Simulation summary

## CoFe$_{6}$ (space group R$\bar{3}$m, #166)
r²SCAN results
G-modulus: 67 GPa
E: 180 GPa

## molybdenum trioxide (MoO$_{3}$) (space group P2$_{1}$2$_{1}$2$_{1}$, #19)
HSE results
computed minimum vertical gap between the valence and conduction bands: 3.63 eV
computed band gap with SOC: 3.52 eV
crystallographic density D$_{x}$: 4.82 g/cm³
decomposition energy (negative if stable): 89 meV/atom
measured: MoO3 (Pnma): optical gap 3.05 eV (direct edge, optical spectra); MoO3 (molybdite, orthorhombic, Pnma): density 4.692 g/cm³ (294 K); MoO3 (orthorhombic alpha-MoO3, Pnma): smallest direct gap 3.2 eV (nanostructure, diffuse reflectance spectroscopy)